Calculated properties

MACE-MPA-0 (machine-learned potential) predicts that HfTaNb₂C₄ (P4/mmm) has a c44 of 173.7 GPa, a νH of 0.241, a longitudinal wave velocity of the polycrystalline aggregate of 7.532 km s⁻¹, a transverse sound velocity vt of the polycrystalline aggregate of 4.399 km s⁻¹ and a θD^el of 641.3 K.
GGA-PBEsol predicts that delafossite CuInO₂ (R-3m) has a c44 of 17.54 GPa, a νH of 0.376, a longitudinal wave velocity of the polycrystalline aggregate of 5.368 km s⁻¹, a transverse sound velocity vt of the polycrystalline aggregate of 2.394 km s⁻¹ and a θD^el of 336.2 K.
GGA-PBEsol gives HT-LiCoO₂ (at 10 GPa) a c44 of 90.20 GPa, a νH of 0.270, a longitudinal wave velocity of the polycrystalline aggregate of 8.039 km s⁻¹, a transverse sound velocity vt of the polycrystalline aggregate of 4.513 km s⁻¹ and a θD^el of 765.3 K. In the lab, LiCoO2 (R-3m) at ambient pressure shows a Poisson's ratio of 0.24 (pulse-echo ultrasound), a longitudinal speed of sound of 6.961 km/s (polycrystal, 95% dense, ultrasonic pulse-echo) and a transverse speed of sound of 4.088 km/s (polycrystal, 95% dense, ultrasonic pulse-echo).
GGA-PBEsol gives YAu (Pm-3m) (on the lattice of YCu) a c44 of 56.10 GPa, an unscreened plasma energy averaged over polarisation directions of 5.966 eV, a product of resistivity and electron mean free path, averaged over directions of 9.763 10⁻¹⁶ Ω m², a νH of 0.377, a longitudinal wave velocity of the polycrystalline aggregate of 4.153 km s⁻¹ and a transverse sound velocity vt of the polycrystalline aggregate of 1.845 km s⁻¹.
GGA-PBEsol gives Mo₃Ag (Pm-3m) a c44 of 164.4 GPa, an unscreened plasma energy averaged over polarisation directions of 6.792 eV, a product of resistivity and electron mean free path, averaged over directions of 7.378 10⁻¹⁶ Ω m², a νH of 0.324, a longitudinal wave velocity of the polycrystalline aggregate of 5.927 km s⁻¹ and a transverse sound velocity vt of the polycrystalline aggregate of 3.026 km s⁻¹.
PET-OMAD-S (machine-learned potential) gives NaHF₂ (R-3m) a c44 of 7.43 GPa, a νH of 0.338, a longitudinal wave velocity of the polycrystalline aggregate of 4.670 km s⁻¹, a transverse sound velocity vt of the polycrystalline aggregate of 2.310 km s⁻¹ and a θD^el of 336.2 K.
SevenNet-0 (machine-learned potential) predicts that MgAuSn (P6₃mc) has a c44 of 13.49 GPa, a νH of 0.430, a longitudinal wave velocity of the polycrystalline aggregate of 2.831 km s⁻¹, a transverse sound velocity vt of the polycrystalline aggregate of 0.991 km s⁻¹ and a θD^el of 118.1 K.
PET-OMAD-S (machine-learned potential) predicts that ordered In₀.₂₅Al₀.₇₅Sb₀.₅As₀.₅ (P-4m2) has a c44 of 37.32 GPa, a νH of 0.273, a theoretical Vickers hardness (Hv, empirical model) of 4.347 GPa, a longitudinal wave velocity of the polycrystalline aggregate of 4.532 km s⁻¹, a transverse sound velocity vt of the polycrystalline aggregate of 2.533 km s⁻¹ and a θD^el of 279.0 K.
GGA-PBEsol gives AgCuIn (F-43m) a c44 of 14.47 GPa, an unscreened plasma energy averaged over polarisation directions of 8.786 eV, a product of resistivity and electron mean free path, averaged over directions of 7.809 10⁻¹⁶ Ω m², a νH of 0.420, a longitudinal wave velocity of the polycrystalline aggregate of 3.545 km s⁻¹ and a transverse sound velocity vt of the polycrystalline aggregate of 1.315 km s⁻¹.
GGA-PBEsol gives Li3As (Fm-3m) a c44 of 59.76 GPa, a νH of 0.168, a longitudinal wave velocity of the polycrystalline aggregate of 5.528 km s⁻¹, a transverse sound velocity vt of the polycrystalline aggregate of 3.493 km s⁻¹ and a θD^el of 474.4 K.
GGA-PBEsol gives KMgH3 (Pm-3m) a c44 of 39.27 GPa, a νH of 0.150, a longitudinal wave velocity of the polycrystalline aggregate of 6.838 km s⁻¹, a transverse sound velocity vt of the polycrystalline aggregate of 4.389 km s⁻¹ and a θD^el of 618.4 K.
PET-MAD-S 1.6 (machine-learned potential) predicts that TaSiC₂ (R-3m) has a c44 of 111.0 GPa, a νH of 0.283, a longitudinal wave velocity of the polycrystalline aggregate of 6.682 km s⁻¹, a transverse sound velocity vt of the polycrystalline aggregate of 3.675 km s⁻¹ and a θD^el of 569.0 K.
GGA-PBEsol predicts that stishovite (SiO₂) has a c44 of 241.2 GPa, a νH of 0.210, a longitudinal wave velocity of the polycrystalline aggregate of 11.67 km s⁻¹, a transverse sound velocity vt of the polycrystalline aggregate of 7.074 km s⁻¹ and a θD^el of 1170 K. Experiment gives SiO2 (P42/mnm) a C44 of 252 GPa (stishovite (rutile structure), 298 K), a Poisson's ratio of 0.217 (stishovite, 298 K, isotropic aggregate average from single-crystal elastic constants), a longitudinal speed of sound of 11.9 km/s (stishovite), a transverse speed of sound of 7.16 km/s (stishovite, 300 K) and a Debye temperature of 1217 K (stishovite, from elastic constants, from room-temperature mean sound velocity).
GGA-PBEsol gives TiWMoAl (F-43m) a c44 of 99.82 GPa and a νH of 0.398.
GGA-PBEsol predicts that V (Im-3m) (at 12 GPa) has a c44 of 20.91 GPa, a νH of 0.426, a longitudinal wave velocity of the polycrystalline aggregate of 6.503 km s⁻¹, a transverse sound velocity vt of the polycrystalline aggregate of 2.336 km s⁻¹ and a θD^el of 342.5 K. When V (Im-3m) at ambient pressure is measured, the longitudinal speed of sound is 6023 m/s (293 K), the transverse speed of sound is 2.78 km/s (polycrystal, 293 K) and the Debye temperature is 399 K (0 K, from elastic constants). When V (bcc, Im-3m) at ambient pressure is measured, the C44 is 42.6 GPa (298 K) and the Poisson's ratio is 0.35 (298 K).
LAK gives B2 HfRu (Pm-3m) a c44 of 90.11 GPa, a νH of 0.258, a longitudinal wave velocity of the polycrystalline aggregate of 5.078 km s⁻¹, a transverse sound velocity vt of the polycrystalline aggregate of 2.898 km s⁻¹ and a θD^el of 369.3 K.
PET-OMat-S (machine-learned potential) gives AgCuGa (P3m1) a c44 of 21.09 GPa, a νH of 0.395, a longitudinal wave velocity of the polycrystalline aggregate of 3.718 km s⁻¹, a transverse sound velocity vt of the polycrystalline aggregate of 1.550 km s⁻¹ and a θD^el of 209.1 K.
GGA-PBEsol predicts that CsCl-type LuCd (Pm-3m) has a c44 of 54.42 GPa, a νH of 0.301, a longitudinal wave velocity of the polycrystalline aggregate of 3.334 km s⁻¹, a transverse sound velocity vt of the polycrystalline aggregate of 1.779 km s⁻¹ and a θD^el of 206.4 K.
GGA-PBE predicts that CsCl-type NiAl (at 7.5 GPa) has a c44 of 135.1 GPa, a νH of 0.311, a longitudinal wave velocity of the polycrystalline aggregate of 7.003 km s⁻¹, a transverse sound velocity vt of the polycrystalline aggregate of 3.669 km s⁻¹ and a θD^el of 539.7 K. Experiment gives NiAl (Pm-3m) at ambient pressure a C44 of 116.8 GPa (single crystal) and a Poisson's ratio of 0.313 (298 K).
PET-OMAD-S (machine-learned potential) gives Cd4SeTe3 (P-4m2) a c44 of 19.54 GPa, a νH of 0.353, a longitudinal wave velocity of the polycrystalline aggregate of 3.228 km s⁻¹, a transverse sound velocity vt of the polycrystalline aggregate of 1.537 km s⁻¹ and a θD^el of 161.1 K.
PET-OMAD-S (machine-learned potential) gives CaCd2As2 (P-3m1) a c44 of 26.54 GPa, a νH of 0.267, a longitudinal wave velocity of the polycrystalline aggregate of 3.986 km s⁻¹, a transverse sound velocity vt of the polycrystalline aggregate of 2.246 km s⁻¹ and a θD^el of 259.9 K.
PET-MAD-S 1.6 (machine-learned potential) predicts that VWCP (R3m) has a c44 of 116.1 GPa, a νH of 0.312, a longitudinal wave velocity of the polycrystalline aggregate of 6.326 km s⁻¹, a transverse sound velocity vt of the polycrystalline aggregate of 3.308 km s⁻¹ and a θD^el of 481.2 K.
PET-MAD-S 1.6 (machine-learned potential) gives TaWC (P3m1) a c44 of 111.5 GPa, a νH of 0.307, a longitudinal wave velocity of the polycrystalline aggregate of 5.394 km s⁻¹, a transverse sound velocity vt of the polycrystalline aggregate of 2.846 km s⁻¹ and a θD^el of 401.9 K.
PET-OMAD-S (machine-learned potential) predicts that NiAs-type VP (P6₃/mmc) has a c44 of 228.8 GPa, a νH of 0.209, a longitudinal wave velocity of the polycrystalline aggregate of 7.924 km s⁻¹, a transverse sound velocity vt of the polycrystalline aggregate of 4.806 km s⁻¹ and a θD^el of 674.8 K.
GGA-PBEsol gives fluorite-type ScH₂ a c44 of 82.48 GPa, a νH of 0.234, a longitudinal wave velocity of the polycrystalline aggregate of 8.066 km s⁻¹, a transverse sound velocity vt of the polycrystalline aggregate of 4.753 km s⁻¹ and a θD^el of 759.4 K.
PET-MAD-S 1.6 (machine-learned potential) gives SnSi₅ (I-4m2) a c44 of 56.88 GPa, a νH of 0.253, a theoretical Vickers hardness (Hv, empirical model) of 6.869 GPa, a longitudinal wave velocity of the polycrystalline aggregate of 6.545 km s⁻¹, a transverse sound velocity vt of the polycrystalline aggregate of 3.763 km s⁻¹ and a θD^el of 441.9 K.
PET-OMAD-S (machine-learned potential) predicts that defect chalcopyrite CdGa2S4 (I-4) (at 3 GPa) has a c44 of 37.03 GPa, a νH of 0.304, a longitudinal wave velocity of the polycrystalline aggregate of 4.399 km s⁻¹, a transverse sound velocity vt of the polycrystalline aggregate of 2.335 km s⁻¹ and a θD^el of 282.6 K. Experimentally, CdGa2S4 (phase not stated) at ambient pressure has a Debye temperature of 394 K (100 K, calorimetric, effective value from heat capacity at the stated temperature).
EAM (force field) gives CoCuAl3 (P3m1) a c44 of 21.21 GPa, a νH of 0.418, a longitudinal wave velocity of the polycrystalline aggregate of 5.074 km s⁻¹, a transverse sound velocity vt of the polycrystalline aggregate of 1.907 km s⁻¹ and a θD^el of 257.1 K.
GGA-PBEsol gives ordered Cd₀.₅Zn₀.₅O (R3m) a c44 of 17.55 GPa, a νH of 0.404, a longitudinal wave velocity of the polycrystalline aggregate of 4.889 km s⁻¹, a transverse sound velocity vt of the polycrystalline aggregate of 1.960 km s⁻¹ and a θD^el of 274.8 K.
PET-OMat-S (machine-learned potential) gives IrNi (P-3m1) a c44 of 78.85 GPa, a νH of 0.316, a longitudinal wave velocity of the polycrystalline aggregate of 5.003 km s⁻¹, a transverse sound velocity vt of the polycrystalline aggregate of 2.597 km s⁻¹ and a θD^el of 368.1 K.
GGA-PBEsol predicts that Pt (Fm-3m) has a c44 of 80.59 GPa, a νH of 0.392, a longitudinal wave velocity of the polycrystalline aggregate of 4.212 km s⁻¹, a transverse sound velocity vt of the polycrystalline aggregate of 1.777 km s⁻¹ and a θD^el of 242.7 K. In the lab, it shows a C44 of 77 GPa (fcc), a Poisson's ratio of 0.39, a longitudinal speed of sound of 4.08 km/s (polycrystal), a transverse speed of sound of 1730 m/s (293 K) and a Debye temperature of 240 K (fcc).
GGA-PBEsol predicts that B2 MgTl has a c44 of 9.69 GPa, a νH of 0.428, a longitudinal wave velocity of the polycrystalline aggregate of 2.441 km s⁻¹, a transverse sound velocity vt of the polycrystalline aggregate of 0.868 km s⁻¹ and a θD^el of 102.2 K.